First-principles data

At the PET-MAD-S 1.6 (machine-learned potential) level, NbW3Mo2 (Amm2) (+1.5% [010] uniaxial strain) shows a cell volume per atom of 16 Å³ per atom.
At the DFT (LDA) level, Rb4Ca3CdCl12 (Im-3m) (+0.75% [001] uniaxial strain) shows a cell volume per atom of 28 Å³ per atom.
According to MACE-MPA-0 (machine-learned potential), Na3LiBr4 (P-43m) has a cell volume per atom of 34 Å³ per atom.
According to rigid-ion Morse (force field), cubic BaTiO3 (Pm-3m) (+1.2% biaxial strain in the (001) plane) has a cell volume per atom of 13 Å³ per atom. Experimentally, unstrained BaTiO3 (Pm-3m) has a volume of 13.14 Å³/atom (298 K, diffraction).
At the DFT (LDA) level, ZrSe2 (P-3m1) (+1% [1-100] uniaxial strain) shows a cell volume per atom of 24 Å³ per atom.
According to PBE+D3(BJ), PtS2 (P-3m1) (+2% biaxial strain in the (0001) plane) has a cell volume per atom of 17 Å³ per atom. When unstrained PtS2 (P-3m1) is measured, the volume is 18.26 Å³/atom (diffraction).
According to SevenNet-l3i5 (machine-learned potential), L12 Pt3Pb (Pm-3m) has a cell volume per atom of 18 Å³ per atom. Experiment gives it a volume of 16.71 Å³/atom (diffraction).
At the DFT-PBEsol level, Al4PAs3 (Pm) shows a cell volume per atom of 22 Å³ per atom.
According to PBE+D3, α-SnO (P4/nmm) (-2.25% equibiaxial strain in (001)) has a cell volume per atom of 18 Å³ per atom. In the lab, unstrained SnO (P4/nmm) shows a volume of 18.13 Å³/atom (296 K, diffraction).
At the PET-OMat-S+D3(BJ) (machine-learned potential) level, 2H β-GaSe (-0.8% equibiaxial strain in (0001)) shows a cell volume per atom of 24 Å³ per atom. In the lab, unstrained GaSe (P63/mmc) shows a volume of 24.13 Å³/atom (diffraction).
According to DFT-PBE, A15 Mo3Ga (+1.5% [001] uniaxial strain) has a cell volume per atom of 15 Å³ per atom. As measured, unstrained Mo3Ga (Pm-3n) has a volume of 15.05 Å³/atom (2 K, diffraction).
At the DFT-r2SCAN level, bcc Fe (Im-3m) (under 8 GPa) shows a cell volume per atom of 11 Å³ per atom. In experiments on Fe (Im-3m) at ambient pressure, the volume is 11.77 Å³/atom (300 K, diffraction).
According to PET-OMat-S (machine-learned potential), Hg2TeS (R-3m) has a cell volume per atom of 25 Å³ per atom.
At the SevenNet-l3i5 (machine-learned potential) level, CoIn3 (P4_2/mnm) shows a cell volume per atom of 21 Å³ per atom. Experiment gives it a volume of 20.70 Å³/atom (diffraction).
At the DFT-PBEsol level, Hg4SeTe2S (Pm) (Pm ordering, 46% unlike pairs) shows a cell volume per atom of 31 Å³ per atom.
According to LAK, Sc2O3 (P6/mmm) has a cell volume per atom of 15 Å³ per atom. As measured, Sc2O3 (Ia-3) has a volume of 11.89 Å³/atom (296 K, diffraction).
At the DFT-r2SCAN level, K2TeOF4 (Cmcm) shows a cell volume per atom of 17 Å³ per atom. In experiments on K2TeOF4 (Cmcm), the volume is 17.95 Å³/atom (diffraction).
According to DFT-PBE, Na5AgF6 (P2/m) (+2.4% [100] uniaxial strain) has a cell volume per atom of 14 Å³ per atom.
At the DFT-PBEsol level, WNbAl10 (P312) shows a cell volume per atom of 16 Å³ per atom.
At the EAM (force field) level, Co3NiFe4 (Im-3m) (-1.5% [001] uniaxial strain) shows a cell volume per atom of 11 Å³ per atom.
At the DFT-PBEsol level, FeIrPtNi (P2/m) (remark: not the ground state) shows a cell volume per atom of 13 Å³ per atom.
At the DFT-PBEsol level, IrAl2 (P4/mmm) shows a cell volume per atom of 17 Å³ per atom.
At the DFT-PBEsol level, Ni3Cu3Sn2 (R3m) shows a cell volume per atom of 13 Å³ per atom.
According to vdW-DF-C09, AlBP2 (P-6m2) has a cell volume per atom of 20 Å³ per atom.
According to PET-OMat-S+D3(BJ) (machine-learned potential), Sr2BiAsO6 (I4/m) (-3% equibiaxial strain in (001)) has a cell volume per atom of 13 Å³ per atom.
At the DFT-PBEsol level, HCoS2 (Cmcm) shows a cell volume per atom of 13 Å³ per atom.
According to DFT-PBEsol, LaAgOTe (P3m1) has a cell volume per atom of 25 Å³ per atom.
According to MACE-MPA-0 (machine-learned potential), LaNi2P2 (I4/mmm) has a cell volume per atom of 15 Å³ per atom. When it is measured, the volume is 15.47 Å³/atom (diffraction).
At the PET-MAD-S 1.6 (machine-learned potential) level, YSc3InN5 (R3m) shows a cell volume per atom of 12 Å³ per atom.
At the Stillinger-Weber (force field) level, CdZn3SeTe3 (P3m1) (under 3 GPa) shows a cell volume per atom of 27 Å³ per atom.
At the GFN1-xTB (tight binding) level, HfZr3S2Se6 (Pm) (remark: doubtful: it relaxed to a cell whose proportions differ from the given one's by over 8%) shows a cell volume per atom of 24 Å³ per atom.
According to GFN1-xTB (tight binding), α-Sn (Fd-3m) has a cell volume per atom of 34 Å³ per atom. Experimentally, Sn (Fd-3m) has a volume of 34.19 Å³/atom (diffraction).